Computed values

## ScInS3 (space group Cmc21)
r2SCAN+rVV10 results
static dielectric constant: 12.2

## Al6Co5 (space group Immm, orthorhombic)
r2SCAN meta-GGA results
shear modulus: 112 GPa
Young's modulus: 269 GPa

## Sn3Ag5 (space group Cmcm, orthorhombic), (110) surface plane
r2SCAN meta-GGA results
surface energy: 0.55 J/m²

## BeAg2SiS4 (space group I-4, tetragonal), gap: G0W0, wavelength: 248, thickness: 500
r2SCAN+rVV10 with independent particles and G0W0's gap, at long wavelengths results
long-wave refractive index by independent particles: 2.37
long-wave birefringence by independent particles: 0.079

## ordered Mg0.75Hg0.25Te (space group P-43m, cubic)
r2SCAN+rVV10 results
lattice thermal conductivity in its best direction at 300 K by the Boltzmann equation in r2SCAN: 2.26 W/(m K)

## AlTaNi2 (space group Fm-3m, cubic)
DFT (PBEsol) results
bulk modulus: 211 GPa

## Ta2Te2S (space group P21/m, monoclinic)
r2SCAN meta-GGA results
magnetic moment: 0.00 μB per atom

## HgCuAgGeTe4 (space group I-4, tetragonal), (102) surface plane
r2SCAN+rVV10 results
surface energy: 0.42 J/m²

## SnZnLi2S4 (space group Pc, monoclinic)
G0W0 with the Bethe-Salpeter equation (from r2SCAN) results
calculated optical gap by G0W0 and the Bethe-Salpeter equation: 3.71 eV
energy of the lowest direct exciton by G0W0 and the Bethe-Salpeter equation: 3.71 eV
calculated binding energy of the exciton that the optical gap counts: 0.26 eV
lab value: band gap 2.87 eV (powder, diffuse reflectance)

## theta-Fe3C, (201) surface plane
r2SCAN meta-GGA results
work function: 4.37 eV

## FeV (space group Fd-3m, cubic)
r2SCAN meta-GGA results
density: 6.88 g/cm³
energy above competing phases: 176 meV/atom
cohesive energy: 4.60 eV/atom
states at Fermi level: 0.54 per eV per atom

## CrHfSi (space group Pnma, orthorhombic)
DFT (PBEsol) results
formation energy: -0.63 eV per atom

## Hf3SiO8 (space group C2, monoclinic)
HSE06 hybrid DFT results
formation energy: -3.41 eV per atom

## CdCaSeS (space group P3m1, trigonal)
r2SCAN+rVV10 results
density: 3.93 g/cm³
energy above competing phases: 166 meV/atom
cohesive energy: 3.77 eV/atom

## Nb3MnS6 (space group P6322, hexagonal)
r2SCAN meta-GGA results
largest atomic moment: 4.13 μB
magnetisation: 0.27 T
size of the spin polarisation at Fermi level: 55 %
lead of parallel spins over the best other order: 19 meV per magnetic atom

## V5TiC6 (space group C2/m, monoclinic)
phonons alone in r2SCAN, at 300 K results
mean free path of electrons at 300 K in r2SCAN: 2.1 nm

## VMg2BiO6 (space group Cmcm, orthorhombic)
HSE06 hybrid DFT results
calculated band gap: 4.69 eV

## Sr3P2O2S6 (space group P-3m1, trigonal)
a calculation of effective masses (r2SCAN on HSE06's structure, without spin-orbit coupling) results
distance from the electrons' edge to the other spin's: 0.00 eV
electrons' distance to the next band at their edge: 1.46 eV
holes' least distance to the next band, among the states near their edge: 0.30 eV
hole mass in the lightest direction: 0.55 mₑ
hole mass in the heaviest direction: 10.62 mₑ
distance from the holes' edge to the other spin's: 0.00 eV

## Sr4Ba3O7 (space group R-3m, rhombohedral)
HSE06 hybrid DFT results
formation energy: -2.65 eV per atom

## NiGeO3 (space group R-3)
Boltzmann equation in the hybrid HSE06 results
remark: without scattering by spins
ratio of the best direction's lattice thermal conductivity to the worst's at 300 K by the Boltzmann equation in HSE06: 1.13
lattice thermal conductivity in its worst direction at 300 K by the Boltzmann equation in HSE06: 15.58 W/(m K)
mean lattice thermal conductivity in HSE06 at 300 K: 16.9 W/(m K)

## cubic Ti2C
r2SCAN+rVV10 results
shear modulus: 80 GPa
Young's modulus: 204 GPa

## NiPt3Si4 (space group P21/m)
anisotropic Eliashberg theory in r2SCAN results
superconducting temperature by anisotropic Eliashberg theory in r2SCAN: 0.2 K

## ZnSr2N2 (space group I4/mmm, tetragonal)
r2SCAN meta-GGA results
lattice thermal conductivity along a at 300 K by the Boltzmann equation in r2SCAN: 6.69 W/(m K)
lattice thermal conductivity along b at 300 K by the Boltzmann equation in r2SCAN: 6.69 W/(m K)
lattice thermal conductivity along c at 300 K by the Boltzmann equation in r2SCAN: 8.16 W/(m K)
free path beyond which half of the heat is carried at 300 K by the Boltzmann equation in r2SCAN: 23.1 nm
mean lattice thermal conductivity with one isotope of each element at 300 K by the Boltzmann equation in r2SCAN: 7.36 W/(m K)
share of the heat-carrying phonons' scattering that is by four-phonon collisions at 300 K by the Boltzmann equation in r2SCAN: 6.9 %

## MgV2O6 (space group P-1)
r2SCAN+U results
bulk modulus: 90 GPa

## scheelite-type CrYO4
r2SCAN+U results
remark: the magnetic order is undecided
largest atomic moment: 0.80 μB
magnetisation: 0.00 T
lead of parallel spins over the best other order: 0.0 meV per magnetic atom

## FeEr7I12 (space group R-3, rhombohedral)
Meep, on r2SCAN with the gap of HSE06 results
wire-grid extinction ratio at 248 nm: 18.1 dB
wire-grid transmittance at 248 nm: 54 %

## α-quartz SiO2 (space group P3221), temperature: 300
HSE06 hybrid DFT results
lattice thermal conductivity in its best direction at 300 K by the Boltzmann equation in HSE06: 6.24 W/(m K)
mean lattice thermal conductivity with one isotope of each element at 300 K by the Boltzmann equation in HSE06: 4.77 W/(m K)
share of the heat-carrying phonons' scattering that is by four-phonon collisions at 300 K by the Boltzmann equation in HSE06: 29.0 %
free path beyond which half of the heat is carried at 300 K by the Boltzmann equation in HSE06: 4.7 nm
lattice thermal conductivity along a at 300 K by the Boltzmann equation in HSE06: 3.99 W/(m K)
lattice thermal conductivity along b at 300 K by the Boltzmann equation in HSE06: 3.99 W/(m K)
lab value: thermal conductivity 6.21 W/(m K) (single crystal, in the basal plane, 300 K, TPRC recommended value from compiled measurements)

## Sc3N2S (space group P-3m1, trigonal)
r2SCAN meta-GGA results
bulk modulus: 165 GPa

## ordered W0.5Mo0.5 (space group Cmmm, orthorhombic)
r2SCAN meta-GGA results
spin polarisation of the current, negative for the minority spin: 0.00 %
lowest plasma frequency of any direction: 7.83 eV
highest plasma frequency of any direction: 7.94 eV
resistivity times mean free path: 7.6 10⁻¹⁶ Ω m²
resistivity times mean free path, along the best axis: 7.5 10⁻¹⁶ Ω m²
resistivity times mean free path, along the worst axis: 7.7 10⁻¹⁶ Ω m²

## InCu2BS4 (space group I-4, tetragonal)
r2SCAN meta-GGA results
volume: 17.5 Å³ per atom

## ZnGeO3 ilmenite
PBEsol, with the gap widened to HSE06's results
electronic permittivity with the gap widened to HSE06's: 4.0
static permittivity with the gap widened to HSE06's: 16.4

## Hf3CeO8 (space group P-1, triclinic)
r2SCAN+rVV10 results
magnetic moment: 0.00 μB per atom